Calculated properties

Formula & Space group & Functional & Result & experimental value \\
\hline
Rb2TlRhF6 & Fm-3m, No. 225 & r²SCAN & electric field gradient Vzz at Rb 0.00 ×10²¹ V/m²; electric field gradient Vzz at Tl 0.00 ×10²¹ V/m²; electric field gradient Vzz at Rh 0.00 ×10²¹ V/m²; electric field gradient Vzz at F 13.8 ×10²¹ V/m²; quadrupole asymmetry parameter for fluorine 0.00 & - \\
Nb2NiRh & P4/mmm, No. 123 & r²SCAN & electric field gradient Vzz at Nb -2.13 ×10²¹ V/m²; quadrupole asymmetry parameter for niobium 0.23; abs(CQ) for Nb 16.4 MHz; highest ν_NQR(Nb) 2.73 MHz; electric field gradient Vzz at Ni -1.71 ×10²¹ V/m²; quadrupole asymmetry parameter for nickel 0.00 & - \\
KTP-type RbTiO(AsO4) & - & r²SCAN & As–O nearest-neighbor distance 1.67 Å; Ti–O nearest-neighbor distance 1.76 Å; Rb–O nearest-neighbor distance 2.77 Å & - \\
C18H4F4N4S4 & P-1, No. 2 & r2SCAN+rVV10 & average volume per atom 11.8 Å3/atom & volume = 12.15 Å³/atom (93 K, diffraction) \\
SbBO3 & C2/c, No. 15 & r2SCAN+rVV10 & average volume per atom 13.6 Å3/atom & - \\
AgMo3O4(PO4)3 & P-1 & r2SCAN+U & electron effective mass along a direction 5° from [100] 2.9 m0; conduction-band effective mass 9° off the ac-plane normal 18 m0 & - \\
SrTaIr2Al & I-4m2, No. 119 & r²SCAN & average net Bader charge per Sr atom 1.37 e; average net Bader charge per Ta atom 1.28 e; average net Bader charge per Ir atom -2.28 e; average net Bader charge per Al atom 1.91 e & - \\
YNi2Ir3 & P6/mmm & r²SCAN & width of the energy range where the principal components of Re ε differ in sign 0.00 eV; avg. Im ε_inter for λ from 800 to 2500 nm 58 & - \\
InSb2Se & Pm, No. 6 & r2SCAN+rVV10 & shear modulus 19.7 GPa; tensile modulus 50.7 GPa; Poisson's ratio 0.29; density 6.37 g/cc; bulk modulus (K) 37.9 GPa; universal elastic anisotropy index 1.2 & - \\
Ca3NiPd2Pt6 & R-3m, No. 166 & r²SCAN & logarithmic derivative of the magnetic moment with respect to volume 7.64; bulk modulus (K) 143 GPa & - \\
C8H7NO6 & P21/m, No. 11 & r2SCAN+rVV10 & electron effective mass for density of states calculations 2.8 m0; effective conduction band density of states (300 K) 1.2e+20 per cm³; energy offset of the second conduction band from the first 0.09 eV; effective hole mass 43 m0; mh* (DOS) 25 m0; effective density of states in the valence band at 300 K 3.1e+21 per cm³ & - \\
inverse spinel Mg2SnO4 & Imma, No. 74 & r²SCAN & ratio of bulk modulus to shear modulus 1.96; vl 7.20 km/s; shear wave velocity 3.97 km/s; average sound speed v_avg 4.42 km/s; Debye temperature (ΘD) 583 K; glass limit of κ_lat 1.6 W m-1 K-1 & Mg2SnO4 (spinel, Fd-3m): longitudinal speed of sound = 6.83 km/s (polycrystal), transverse speed of sound = 3.91 km/s (polycrystal) \\
C18H26N4O10S2 & P-1, No. 2 & r2SCAN+rVV10 & formation energy per atom -0.45 eV per atom & - \\
Sc4HfRh5 & P4/mmm & r²SCAN & average Bader volume of Sc 10.2 Å³; average Bader volume of Hf 12.8 Å³; average Bader volume of Rh 22.8 Å³ & - \\
BaY2GeN4 & Cmcm, No. 63 & r²SCAN & calculated hydrostatic deformation potential of the lowest direct gap (dE/d ln V) 0.26 eV; bulk modulus (K) 134 GPa & - \\
NaGdTe2 & R-3m & r2SCAN+rVV10 & occupied Te 5p band centre relative to the VBM -1.71 eV & - \\